Simulation summary

compound & space group & case & measured & method & remark & result \\
\hline
Al2 As1 B1 Sb2 & Cm & - & - & HSE06@PBE & - & calculated smallest direct gap 1.456 eV \\
Cl3 Cs2 Na1 & P$\bar{3}$m1 & - & - & RPBE+D3 & - & volume 38.5 Å³ per atom \\
cubic barium zirconate & Pm$\bar{3}$m & at 5 GPa & BaZrO3 (Pm-3m) at ambient pressure: volume = 14.73 Å³/atom (diffraction) & PBE & - & volume 14.8 Å³ per atom \\
Mo1 N3 Nb2 & P$\bar{6}$m2 & -3% [1$\bar{1}$00] uniaxial strain & - & MACE-MPA-0 (machine-learned potential) & - & energy relative to the unstrained cell 12.16 meV/atom; uniaxial stress, positive in tension -12.63 GPa \\
SnGe & P63mc & -1.2% uniaxial strain along [0001] & - & MACE-MPA-0 (machine-learned potential) & without LO-TO splitting & top optical phonon 191 cm⁻¹ \\
Al6 As6 Ga1 P1 & Cm & - & - & rSCAN & doubtful & mean electron mass 0.33 electron masses \\
N6 Nb5 Ta1 & Imm2 & -1% [001] uniaxial strain & - & r2SCAN & - & longest distance from Ta to its first shell of neighbours 2.223 Å; mean transverse strain 0.216 % \\
BaYMn2O5 & P4/nmm & - & - & PBE+U & - & calculated gap between filled and empty bands at the mesh's k-points, which can be wider than the band gap (0 if under 0.1 eV) 0.00 eV \\
Li1 Mg1 & R$\bar{3}$m & - & - & SevenNet-l3i5 (machine-learned potential) & - & volume 21.2 Å³ per atom \\
ordered ZnS$_{0.5}$Se$_{0.5}$ & P3m1 & at 1 GPa & - & HSE06 & - & calculated smallest direct gap 2.793 eV \\
Bi2 O6 Pb1 Ti1 & R3 & -1% (0001) biaxial strain & - & PBE0 & - & calculated band gap 3.76 eV \\
Cr2 Cs1 O6 Y1 & P4/mmm & - & - & r2SCAN & - & net moment 0.40 μB per atom \\
BaAlSn & P-6m2 & on the lattice of BaAlGe & - & PBEsol & without LO-TO splitting & top optical phonon 401 cm⁻¹ \\
Cu1 In1 Sn1 & P3m1 & - & - & PET-OMat-S (machine-learned potential) & - & shear modulus (Hill average) 5.88 GPa; Young's modulus (Hill average) 16.97 GPa; elastic constant C11 51.85 GPa; elastic constant C12 44.66 GPa; elastic constant C13 47.63 GPa; elastic constant C33 85.16 GPa \\
Au1 Cu1 Sn2 & Pnnm & - & - & WC & - & density of states within about 0.2 eV of the Fermi level 0.323 states/eV per atom \\
O9 Pb3 Sn1 Zr2 & Amm2 & - & - & PBE+U & - & mean electron mass 0.39 electron masses \\